PtPd3Ge4 (Pm); PBE+SOC; density of states within about 0.2 eV of the Fermi energy: 0.293 states/eV per atom
AlBN2 (Pmm2); r2SCAN+D3(BJ); calculated minimum direct energy gap: 2.925 eV
Mg3P2 (trimagnesium diphosphide) (Pn-3m); PBE (remark: without LO-TO splitting); ω_max(Γ): 377 cm-1
MoSeTe (P63mc), -0.8% biaxial strain in the (0001) plane; PBE+D3(BJ); unit-cell parameter a: 3.353 Å; cell length c: 13.19 Å; theoretical density: 7.824 g/cc; mean NN distance: 2.588 Å; minimum first-shell distance around Mo: 2.530 Å; longest Mo bond length in the first coordination shell: 2.702 Å
zinc-blende AlP (F-43m), -0.8% uniaxial strain along [110]; PBEsol; static dielectric constant κ: 11; vs lab value: unstrained AlP (F-43m): static permittivity = 9.83
TlAuBi2 (P4/mmm); PBEsol; average volume per atom: 26 Å^3/atom
LiNiIn4 (I4/mcm); PBE; total magnetic moment per atom: 0.0 μ_B/atom
Heusler VMn2Al; PBEsol (remark: doubtful); total magnetic moment per atom: 0.5 μ_B/atom; vs lab value: saturation moment per atom = 0.485 μB (full Heusler, 5 K, magnetisation)
Cs2Ba2Cl3Br3 (Pmm2), in the unit cell of Cs2Pb2Cl3Br3; r2SCAN; mean NN distance: 3.063 Å; mean Ba-site bond distance (CN = 6): 2.972 Å
FePdNiPt (P4/mmm), -2.4% biaxial strain in the (001) plane; MACE-MPA-0 (machine-learned potential); average volume per atom: 14 Å^3/atom
ZnPbS2 (Pmmn); HSE06@PBE; calculated minimum direct energy gap: 1.549 eV
ordered Ni2Ge0.5Si0.5 (Pmmn), under uniaxial strain of +1.6% in the [010] direction, other dimensions fixed; PBE; density of states within about 0.4 eV of the Fermi energy: 0.552 states/eV per atom; strain energy per atom: 2.599 meV per atom; longitudinal stress in uniaxial tension (+) or compression (−): 4.335 GPa